Compound, Space group, Case, Theory, Remark, Volume [Å³/atom], experiment
monoclinic SnSe2O6, "P2_1/c, no. 14", -, SevenNet-l3i5 (machine-learned potential), -, 16.0, -
tetragonal TaNi2Si2, "I4/mmm, no. 139", -, PBEsol, -, 12.6, -
wurtzite beryllium telluride, "P6_3mc, no. 186", at 1 GPa, PBEsol, -, 21.7, -
triclinic Hf2TiSe3S3, "P1, no. 1", -, r2SCAN+D3(BJ), -, 22.8, -
orthorhombic MgHf2Pt2, "Immm, no. 71", -, r2SCAN, -, 18.6, -
monoclinic Mg2Sn2P3As, "C2, no. 5", +1.5% biaxial strain in the (001) plane, PET-MAD-S 1.6 (machine-learned potential), -, 26.2, -
Mg3SSe2, Immm, +1% biaxial strain in the (001) plane, SOGGA11, -, 19.7, -
β-mercury sulfide, "F-43m, no. 216", -, LDA, -, 24.7, volume = 25.05 Å³/atom (diffraction)
hexagonal IrPdGe, "P-62m, no. 189", -, TM, -, 14.9, -
Sc2O3, R-3, -, LDA, -, 11.8, "Sc2O3 (Ia-3): volume = 11.89 Å³/atom (296 K, diffraction)"
cubic IrGe2, "Fm-3m, no. 225", -, LDA, -, 17.0, -
cubic tungsten, "Pm-3n, no. 223", -2.4% biaxial strain in the (110) plane, EAM (force field), -, 14.8, unstrained W (Pm-3n): volume = 16.42 Å³/atom (diffraction)
rhombohedral SrGaB2O6, "R-3, no. 148", -, HSE06, -, 11.4, -
rhombohedral IrPt3Rh4, "R-3m, no. 166", at 4.5 GPa, LDA, -, 13.8, -
trigonal Sc6O, "P-31m, no. 162", at 2 GPa, SCAN+rVV10, -, 20.3, -
cubic Ga4P3Sb, "P-43m, no. 215", -, r2SCAN, -, 22.2, -
hexagonal V4GePN2, "P-6m2, no. 187", -, PET-OMat-S (machine-learned potential), -, 11.4, -
orthorhombic CuGaSeTe, "I2_12_12_1, no. 24", -, r2SCAN, -, 24.5, -
tetragonal MgLiCuSnS4, "I-4, no. 82", +3% biaxial strain in the (001) plane, HSE06, -, 21.8, -
Mg3Sc6Hf2Ti, Cmmm, -, r2SCAN, -, 23.0, -
MgF2, Pa-3, -, r2SCAN, -, 9.9, MgF2 (P42/mnm): volume = 10.87 Å³/atom (diffraction)
tetragonal Sb4AlNAs4, "I-4, no. 82", +0.5% uniaxial strain along [110], PET-OMAD-S (machine-learned potential), "doubtful: the cells may differ in a second way, such as a distortion that only some of them made, so their differences needn't come from the stated change", 23.8, -
AlS, P63/mmc, at 3 GPa, rVV10, -, 20.7, -
SO2, P212121, at 8 GPa, LDA, -, 11.4, "SO2 (Aea2) at ambient pressure: volume = 18.45 Å³/atom (143 K, diffraction)"
Cs2SeI4, I4/mmm, +1.5% biaxial strain in the (001) plane, r2SCAN, -, 53.8, -
monoclinic SnCl3, "C2/m, no. 12", at 4 GPa, r2SCAN+D3(BJ), "doubtful: the cells may differ in a second way, such as a distortion that only some of them made, so their differences needn't come from the stated change", 24.8, -
cubic Fr2KScI6, "Fm-3m, no. 225", -, PET-MAD-S 1.6 (machine-learned potential), -, 48.3, -
orthorhombic CaAuLi, "Imm2, no. 44", at 1.5 GPa, PET-OMat-S (machine-learned potential), -, 21.5, -
trigonal B3P2Bi, "P3m1, no. 156", -, r2SCAN+SOC, -, 14.4, -
rhombohedral CdTlAsSe, "R3m, no. 160", -, r2SCAN, -, 29.9, -
ZrPt2S3Se3, P3m1, -, optB86b-vdW, -, 20.8, -
trigonal Sb4Se4BrCl3, "P3m1, no. 156", -3.6% uniaxial strain along [1-100], rVV10, -, 28.8, -